DFT results

Task: estimate the DFT (r2SCAN) result for the half-Heusler YAuPb (110) surface.
Answer: work function 3.87 eV

Task: estimate the DFT (PBE) result for the tetragonal TlCu₂Se₂ (001) surface in I4/mmm, tetragonal.
Answer: work function 3.54 eV

Q: What does DFT (r2SCAN) give for the cubic WAl₁₂ (110) surface in Im-3, cubic?
A: The work function is 4.02 eV.

Task: estimate the DFT (r2SCAN) result for the cubic ReAl₁₂ (110) surface in Im-3, cubic.
Answer: work function 4.13 eV

Task: estimate the r2SCAN+rVV10 result for the orthorhombic Zr₂TaNb (112) surface in Immm, orthorhombic.
Answer: work function 4.26 eV

Task: estimate the DFT (r2SCAN) result for the tetragonal Er₅Pt₃ (411) surface in I4/mcm, tetragonal.
Answer: work function 3.14 eV

Task: estimate the DFT (PBE) result for the tetragonal NaAlSi (001) surface in P4/nmm, tetragonal.
Answer: work function 2.24 eV

Q: What does DFT (PBE) give for the cubic LiMg₂Si (311) surface in Fm-3m, cubic?
A: The work function is 3.31 eV.

Task: estimate the DFT (PBE) result for the orthorhombic SrPtGe (101) surface in Pnma, orthorhombic.
Answer: work function 2.37 eV

Q: What does DFT (PBEsol) give for the monoclinic Ag₁₁As (001) surface in C2/m, monoclinic?
A: The work function is 4.58 eV.

Task: estimate the DFT (PBE) result for the (112) surface of SrPd2P2 in I4/mmm.
Answer: work function 3.65 eV

Task: estimate the DFT (r2SCAN) result for the trigonal MgNi₂GaGe (11-20) surface in P3m1, trigonal (no spin).
Answer: work function 4.26 eV

Q: What does DFT (r2SCAN) give for the (001) surface of potarite (PdHg) in P4/mmm?
A: The work function is 4.16 eV.

Task: estimate the DFT (PBE) result for the B2 nickel beryllide (110) surface (no spin).
Answer: work function 5.15 eV

Task: estimate the DFT (r2SCAN) result for the orthorhombic ZrGa₂ (010) surface in Cmcm, orthorhombic.
Answer: work function 3.96 eV

Q: What does DFT (r2SCAN) give for the (30-31) surface of MgAu3 in P63/mmc?
A: The work function is 4.65 eV.

Q: What does DFT (r2SCAN) give for the hexagonal KIr₃B₂ (11-20) surface in P6/mmm, hexagonal?
A: The work function is 3.97 eV.

Task: estimate the r2SCAN+rVV10 result for the (0001) surface of BaInGeH in R-3m.
Answer: work function 2.81 eV

Q: What does DFT (r2SCAN) give for the cubic Pt₂ZrAl (111) surface in Fm-3m, cubic?
A: The work function is 4.57 eV.

Task: estimate the r2SCAN+rVV10 result for the (111) surface of L12 ScPt3 in Pm-3m.
Answer: work function 4.94 eV

Task: estimate the DFT (r2SCAN) result for the tetragonal Y₂Ti₅AlSi₂ (001) surface in I4/mmm, tetragonal.
Answer: work function 2.53 eV

Q: What does r2SCAN+rVV10 give for the (100) surface of ThPtGaGe2 in I4mm?
A: The work function is 4.06 eV.

Q: What does DFT (r2SCAN) give for the (31-2) surface of AcAlSi in C2/m?
A: The work function is 3.63 eV.

Task: estimate the DFT (r2SCAN) result for the orthorhombic SrPtAl₂ (010) surface in Cmcm, orthorhombic.
Answer: work function 2.29 eV

Task: estimate the r2SCAN+rVV10 result for the perovskite-type Sc₃InB (110) surface.
Answer: work function 2.95 eV

Task: estimate the DFT (r2SCAN) result for the cubic PdSbTe (100) surface in P2₁3, cubic.
Answer: work function 4.71 eV

Task: estimate the DFT (r2SCAN) result for a (110)-oriented surface of cubic thorium monotelluride (ThTe) in Pm-3m, cubic.
Answer: work function 2.53 eV

In the lab, Y2C (R-3m) shows a work function of 2.9 eV (polycrystal, photoelectron spectroscopy).
Q: What does r2SCAN+rVV10 give for the yttrium hypocarbide electride (10-17) surface in R-3m, rhombohedral?
A: The work function is 2.95 eV.

Q: What does r2SCAN+rVV10 give for the tetragonal KIrP (001) surface in P4/nmm, tetragonal?
A: The work function is 2.62 eV.

Task: estimate the DFT (PBE) result for the (110) surface of Pa3U in Pm-3m.
Answer: work function 3.27 eV

Q: What does DFT (r2SCAN) give for a (210)-oriented surface of orthorhombic hafnium diphosphide (HfP₂) in Pnma, orthorhombic?
A: The work function is 4.34 eV.

Q: What does DFT (PBE) give for the (111) surface of L12 CrCo3 in Pm-3m?
A: The work function is 4.97 eV.